First-principles data

Sc₂CSe (space group R3m), (112̄0) surface, film thickness 7.6 Å
functional: r²SCAN
ionization potential: 3.95 eV

SnGeSb4Te8 (space group C2/m), sheet, 2 layers
functional: rev-vdW-DF2
ionization potential: 4.81 eV

ordered InSe₀.₅S₀.₅, P_Se defect in a sheet, 1 in every 9 substituted
functional: WC
remark: doubtful
ionization potential: 5.81 eV

MoSeTe (space group Pm), 2D sheet, 2L
functional: HSE
remark: doubtful
ionization potential: 5.26 eV

tetragonal scheelite BiVO₄, (001) surface, film thickness 5.8 Å
functional: r²SCAN
ionization potential: 7.57 eV

Li4AuCuSb2 (space group R3m), (11-20) surface, 6.8 Å film
functional: GGA-PBEsol
ionization potential: 3.68 eV

indium gallium sulfide InGaS₃ (space group Cc), (010) surface, film thickness 13.3 Å
functional: HSE06@PBE
ionization potential: 6.66 eV

GeSiN₂O (space group Cc), (010) surface, film thickness 11.3 Å
functional: GGA-PBEsol
ionization potential: 6.64 eV

3C-GaP, (110) surface, film thickness 5.8 Å
functional: HSE06@PBE
ionization potential: 5.81 eV
measured: ionisation energy = 6.01 eV ((110) face)

GaBN₂ (space group P3m1), (112̄0) surface, film thickness 7.2 Å
functional: HSE06@PBE
ionization potential: 6.06 eV

scacchite (MnCl₂), 2D sheet, 2L
functional: rev-vdW-DF2
remark: not the ground state
ionization potential: 6.41 eV

ordered Cd₀.₅Zn₀.₅S (space group R3m), (112̄0) surface, film thickness 4.0 Å
functional: GGA-PBE
ionization potential: 6.09 eV

TiSiO4 (space group Cmmm), (100) surface, 15.7 Å film
functional: r²SCAN
ionization potential: 7.82 eV

titanium tin sulfide TiSn₄S₁₀ (space group C2/m), 2D sheet, 2L
functional: LDA
ionization potential: 6.61 eV

indium gallium oxide InGaO₃ (space group R3̄), (0001) surface, film thickness 18.8 Å
functional: PBE0@PBE
ionization potential: 7.87 eV

ordered GaAs₀.₆Sb₀.₄ (space group Cm), (010) surface, film thickness 4.2 Å
functional: SCAN
ionization potential: 5.21 eV